First-principles data

Compound & Symmetry & Functional & Computed band gap [eV] & lab value \\
\hline
Cs$_{2}$TlYBr$_{6}$ & Fm$\bar{3}$m & HSE06 & 4.40 & - \\
Ca$_{7}$Hg$_{5}$O$_{6}$Br$_{12}$ & Pm & an optimally tuned hybrid with spin-orbit coupling & 5.19 & - \\
K$_{2}$HgTiO$_{4}$ & Amm2 & HSE06 & 2.48 & - \\
InSnSbO$_{6}$ & Cm & HSE06 & 2.71 & - \\
LuCl$_{3}$ (lutetium trichloride) & P6$_{3}$/mmc & HSE06 & 4.89 & - \\
KSb$_{3}$Te$_{2}$ & P$\bar{3}$m1 & r2SCAN & 0.44 & - \\
RuOsGe$_{2}$Si & Pbcn & HSE06 & 1.01 & - \\
Zn$_{3}$Se$_{2}$Br$_{2}$ & P$\bar{4}$m2 & HSE06 & 3.15 & - \\
TlBiMo$_{2}$O$_{8}$ & I222 & G0W0 with spin-orbit coupling & 3.86 & - \\
InOBr (indium oxide bromide) & P4/nmm & vdW-DF3-opt2 & 0.63 & - \\
BaTiPoO$_{6}$ & P312 & HSE06 & 2.85 & - \\
GaAsP$_{2}$O$_{8}$ & C2 & G0W0 with spin-orbit coupling & 7.21 & - \\
SnSeS & P21/m & HSE06 & 1.55 & SnSeS (alloy, P-3m1): band gap = 1.59 eV (nanostructure, diffuse reflectance) \\
BaMgAsH & P3m1 & DD-r²SCANH with spin-orbit coupling & 2.85 & - \\
GaSbO$_{3}$ & R3m & HSE06 & 4.27 & - \\
HgWO$_{4}$ (mercuric tungstate) & C2/c & G0W0 with spin-orbit coupling & 4.10 & - \\